- SbF3 (Ama2): DFT-r2SCAN calculated electronic band gap 5.05 eV [experiment: optical gap = 4.3 eV (UV-vis-NIR absorption edge)]
- rhombohedral K4Po3 (R-3m, #166): DFT-HSE06 calculated electronic band gap 1.47 eV
- BaSrIn4P4 (P-3m1): DD-RSH-CAM with spin-orbit coupling calculated electronic band gap 0.79 eV
- γ-LiIO3: DFT-HSE06 calculated electronic band gap 5.28 eV [experiment: LiIO3 (P63): band gap = 4.0 eV (298 K)]
- Li2BaGeSe4 (I-42m): DFT-HSE06 calculated electronic band gap 2.30 eV [experiment: band gap = 2.4 eV (powder)]
- Na4MoO5 (I4): DFT-r2SCAN calculated electronic band gap 3.30 eV
- monoclinic Sr2BH4I3 (Pm, #6): DFT-HSE06 calculated electronic band gap 4.75 eV
- Tl4CaBr6 (C2/m): DFT-HSE06 calculated electronic band gap 3.67 eV